DFT results

PBE predicts that a sheet of HfZrS4 has a conduction band minimum below the vacuum level of 5.2 eV.
PBE gives rock-salt CsH a V/N of 33 Å^3/atom. Experiment gives it a volume of 32.40 Å³/atom (diffraction).
LDA predicts that hexagonal B2NP [P-6m2] has a formation energy per atom of 0.0 eV per atom.
LDA gives rhombohedral NiAl [R-3m] (biaxial ε∥ = -0.8%, (0001) plane) a D(E) averaged from about 0.2 eV below to about 0.2 eV above EF of 0.382 states/eV per atom, a Fermi-surface average of vF of 6.442 10⁵ m/s, a total energy per atom referenced to zero strain of 1.590 meV per atom and a mean in-plane stress (negative in compression) of -2.760 GPa.
revTPSS gives cubic IrPt [Pm-3m] a formation energy per atom of 0.4 eV per atom.
SevenNet-0 (machine-learned potential) gives KAgF3 [I4/mcm] a V/N of 17 Å^3/atom. When KAgF3 (Cmmm) is measured, the volume is 16.10 Å³/atom (diffraction).
LDA gives cubic BaSrTi2O6 [Fm-3m] a V/N of 12 Å^3/atom.
r2SCAN predicts that In2GaAlAs2P2 [Pmm2] has a calculated Eg of 1.4 eV.